When RbLaTiO$_4$ (P4/nmm) is calculated with hybrid DFT (HSE06), the calculated E$_{gap}$ is 4.06 eV. When monoclinic sodium hexafluoroscandate is calculated with hybrid DFT (HSE06), the calculated E$_{gap}$ is 9.42 eV. When GaGe$_2$As (R3m) is calculated with r²SCAN+D4, the calculated E$_{gap}$ is 0.62 eV. We ran r²SCAN+rVV10 on Y$_3$InBr$_3$ (Pm-3m) and found that its calculated E$_{gap}$ is 0.00 eV. We ran DD-r²SCANH with spin-orbit coupling on palladium(II) oxychloride (I4$_1$/amd) and found that its calculated E$_{gap}$ is 2.55 eV. When triclinic bismuth tantalate is calculated with hybrid DFT (HSE06), the calculated E$_{gap}$ is 4.20 eV. Experiment gives it a band gap of 2.77 eV (powder, UV-visible diffuse reflectance). When La$_2$CdSe$_4$ (I-42d) is calculated with GW (G0W0@r²SCAN), the calculated E$_{gap}$ is 2.13 eV. We ran hybrid DFT (HSE06) on low-cristobalite gallium phosphate and found that its calculated E$_{gap}$ is 6.63 eV. When GaPO4 (P3121) is measured, the band gap is 7.1 eV. When β-antimony trioxide is calculated with DD-r²SCANH with spin-orbit coupling, the calculated E$_{gap}$ is 3.89 eV. Measurements on it find an optical gap of 3.32 eV (taking the transition as direct, at an unstated temperature, by diffuse reflectance, on a powder). When (CF$_4$)(ClF$_3$) (Cm) is calculated with hybrid DFT (HSE06), the calculated E$_{gap}$ is 4.79 eV. When TlAu(CN)4 (C2/m) is calculated with hybrid DFT (HSE06), the calculated E$_{gap}$ is 5.07 eV. We ran hybrid DFT (HSE06) on Zn3ScAlO6 (R3m) and found that its calculated E$_{gap}$ is 3.90 eV. We ran hybrid DFT (HSE06) on RbAc$_2$CuSe$_4$ (Cmcm) and found that its calculated E$_{gap}$ is 2.10 eV. We ran DD-r²SCANH with spin-orbit coupling on potassium iodate (Cm) and found that its calculated E$_{gap}$ is 5.27 eV. In the lab, KIO3 (P1) shows an optical gap of 4.02 eV (single crystal, 298 K, optical absorption edge). We ran DFT (PBEsol) on Ca2AcHF6 (Imm2) and found that its calculated E$_{gap}$ is 4.20 eV. We ran hybrid DFT (HSE06) on lithium dimolybdate (C2/m) and found that its calculated E$_{gap}$ is 4.23 eV.